Computed values

1. CuGe4Se3Te2 (R3m): PET-OMAD-S (machine-learned potential) (remark: without LO-TO splitting) highest Γ-point phonon frequency 179 cm^-1
2. GaSb (P4/mmm), at 3 GPa: DFT (PBEsol) (remark: without LO-TO splitting) highest Γ-point phonon frequency 123 cm^-1; vs measured: GaSb (F-43m): highest zone-centre phonon = 226 cm⁻¹ (by Raman scattering, on a bulk sample)